First-principles data

CoPAs2Cl2 [C2], sheet, 1 layer / LDA / highest spin magnetic moment among all atomic sites 1.436 μ_B
LiCoF<sub>4</sub> [P2<sub>1</sub>/c, No. 14], neutral cobalt vacancy, periodic cell with 36 atoms / PBE (remark: not the ground state) / highest spin magnetic moment among all atomic sites 1.864 μ_B
MgCr2O4 [I41/amd] / PBEsol / highest spin magnetic moment among all atomic sites 2.702 μ_B [experimental value: ordered moment 2.08 μB (for Cr, neutron diffraction)]
vanadium(III) oxyfluoride [Pmmn, No. 59] / LDA / highest spin magnetic moment among all atomic sites 2.085 μ_B